Computed values

| compound | space group | case | functional | remark | result | observed |
|---|---|---|---|---|---|---|
| Cs2F6Si | No. 225 | start: r²SCAN | GW (G₀W₀@r2SCAN) | - | calculated E_gap 12.0 eV | - |
| FeH6Mg4 | No. 65 | gap: HSE06, wavelength: 589, thickness: 500 | an independent-particle absorption spectrum (r2SCAN, shifted to HSE06's gap) | - | calculated energy of the absorption threshold above the fundamental gap 0.17 eV; spread in the absorption edge across light polarizations 0.53 eV | - |
| LiS2Sc | No. 166 | - | HSE06 | - | HSE06 bulk modulus 58 GPa; HSE06 shear modulus G 39 GPa; E (HSE06) 95 GPa | - |
| BaIO2Tl | No. 63 | - | HSE06 | - | formation energy per atom -1.4 eV atom⁻¹ | - |
| Mn6O7 | No. 2 | - | r2SCAN | - | formation energy per atom -1.9 eV atom⁻¹ | - |
| brannerite-type MgO6V2 | No. 12 | - | r2SCAN+U | - | magnetic moment per atom 0.0 μB per atom | - |
| Bi2ZnO4 | Cmmm | - | HSE06 | - | calculated E_gap 0.0 eV | - |
| N4Te3U5 | No. 123 | - | PBE | - | largest local moment 3.00 μ_B; magnetization 0.57 T; unsigned degree of spin polarisation at E_F 98 %; energy gain of the FM state over the most stable alternative spin configuration 17 meV per magnetic atom | - |
| RbCrF3 | P3121 | - | r2SCAN+U | - | largest local moment 3.11 μ_B; magnetization 0.61 T; energy gain of the FM state over the most stable alternative spin configuration 23 meV per magnetic atom | - |
| F6FeK2V | No. 225 | - | r2SCAN | the magnetic order is undecided | magnetic moment per atom 0.0 μB per atom | - |
| NaLaTcO4 | Aem2 | - | r2SCAN | - | volume per atom 13 Å³/atom | - |
| CsLiAu2 | Pmmn | - | r2SCAN | - | magnetic moment per atom 0.0 μB per atom | - |
| tetragonal LaO4V | No. 141 | compare: elements | PBE | - | PBE band gap 3.05 eV | LaO4V (P21/c): optical gap = 3.4 eV (roughly, from a Tauc plot that assumes an indirect gap, at room temperature, by diffuse reflectance, on a polycrystal) |
| PaUV | No. 194 | - | PBE | metallic, and in good metals electrons carry most of the heat | average sound velocity v_m 2.84 km s⁻¹; maximum sound velocity over all directions 4.84 km s⁻¹; slowest speed of sound in any crystal direction 2.17 km s⁻¹; longitudinal acoustic impedance of the polycrystalline aggregate 64.8 MRayl; Cahill minimum thermal conductivity κ_min at 300 K 0.70 W/(m·K) | - |
| Co4Na3S8 | No. 164 | ISPIN = 1 | r2SCAN | - | volume per atom 17 Å³/atom | - |
| FeH6Sr2 | No. 225 | - | r2SCAN | - | bulk modulus 55 GPa | - |